Simulation summary

Calculations on Ba2SnNbO6 (Fm-3m) with HSE06 hybrid DFT (remark: doubtful: it includes the strain energy of another functional's geometry) yield a ΔE_f of -2.56 eV per atom.
With r2SCAN meta-GGA, we obtain for Sn4PbS2Se3 (Imm2) a ΔE_f of -0.46 eV per atom.
With r2SCAN meta-GGA, we obtain for ordered Sc4ZrZn0.5Hg0.5 (I4/mmm) (remark: without LO-TO splitting) an ω_max(Γ) of 222 cm⁻¹.
Calculations on cubic MgO2 (-4.5% biaxial strain in the (001) plane) with SevenNet-0 (machine-learned potential) yield a lowest Γ-point phonon frequency excluding acoustic modes (imaginary reported as negative) of 143.6 cm⁻¹.
Calculations on Hf2CdN (Cmcm) with PET-OMat-S (machine-learned potential) yield a ΔE_f of -0.97 eV per atom.
With SevenNet-0 (machine-learned potential), we obtain for LaIr2B2N (I4/mmm) (+1.6% uniaxial strain along [001], other dimensions held) an energy difference ΔE with respect to the unstrained lattice of 3.370 meV/atom and a uniaxial tensile stress (negative in compression) of 5.055 GPa.
With HSE06 hybrid DFT, we obtain for Mo3TiC2Sn2 (P3m1) (on the lattice of Nb3TiC2Sn2) a mean density of states in a window of roughly ±0.2 eV centred on E_F of 0.445 states/eV per atom.
With rVV10, we obtain for Li3PO4 (P-3m1) (remark: doubtful) a directionally averaged hole effective mass (harmonic mean) of 3.264 m₀.
With MACE-MPA-0 (machine-learned potential), we obtain for WTi2ZrC4 (R3m) a mean atomic volume of 10.9 Å³ per atom.
Calculations on YScAu2Ga2 (C2/m) with r2SCAN+D3(BJ)-ATM yield a mean density of states in a window of roughly ±0.4 eV centred on E_F of 0.399 states/eV per atom.
Calculations on MgPd2Au (C2/m) with SG4 yield a mean density of states in a window of roughly ±0.4 eV centred on E_F of 0.609 states/eV per atom.
Calculations on Sc2RuGa (P4/mmm) (at 1.5 GPa) with r2SCAN meta-GGA yield a calculated VBM–CBM gap of 0.00 eV.
With HSE06+D3(BJ), we obtain for In2Al4Se5S (Cm) a ΔE_f of -0.73 eV per atom.
With DFT (PBEsol), we obtain for CsAgSe (P4/nmm) (remark: doubtful) a mean clamped-ion dielectric constant of 7.003 and an orientationally averaged refractive index in the long-wavelength limit of 2.646.
Calculations on D022 TaPd3 (I4/mmm) (+3.6% uniaxial strain along [100]) with DFT (PBEsol) yield a mean atomic volume of 15.1 Å³ per atom. When unstrained TaPd3 (I4/mmm) is measured, the volume is 15.01 Å³/atom (diffraction).
Calculations on Mo2Cr3Fe (R-3m) (-1.5% uniaxial strain along [11-20]) with r2SCAN meta-GGA yield a mean atomic volume of 12.5 Å³ per atom.
With AM05, we obtain for Li2CdIn (F-43m) a ΔE_f of -0.30 eV per atom.
Calculations on Sn2F3Br (Cmcm) (on the lattice of Sn2F3I) with r2SCAN meta-GGA yield a mean NN distance of 2.353 angstrom and a mean Br-site bond distance (CN = 15) of 3.727 angstrom.
Calculations on ScVF6 (Fm-3m) with PET-OMat-S (machine-learned potential) yield a θ_D from elastic constants of 523.2 K.
With r2SCAN meta-GGA, we obtain for Li2NbPO6 (R-3) a lowest Γ-point phonon frequency excluding acoustic modes (imaginary reported as negative) of 61.49 cm⁻¹.
Calculations on ordered In0.5Al0.25Ga0.25P0.25As0.75 (Cm) with DFT (PBEsol) yield a maximum phonon frequency at Γ (simulation cell) of 382.9 cm⁻¹ and an energy of mixing ΔE_mix (reference states: In2Al2PAs3 and In2Ga2PAs3, both in space group Fmm2) of 1.132 meV/atom.
Calculations on RbAgF2 (R-3m) with DFT (PBEsol) yield a Hill shear modulus of 3.24 GPa, an aggregate Young's modulus Y (VRH) of 9.17 GPa, a second-order elastic constant C11 of 17.57 GPa, a second-order elastic constant C12 of 12.03 GPa and a second-order elastic constant C13 of 21.49 GPa.
With r2SCAN meta-GGA, we obtain for Au3Pd2 (Immm) a mean density of states in a window of roughly ±0.2 eV centred on E_F of 0.327 states/eV per atom.
With AM05, we obtain for Cs2HfF6 (P-3m1) a mean clamped-ion dielectric constant of 2.298, an orientationally averaged refractive index in the long-wavelength limit of 1.516 and a double refraction (n_e − n_o) of -0.025.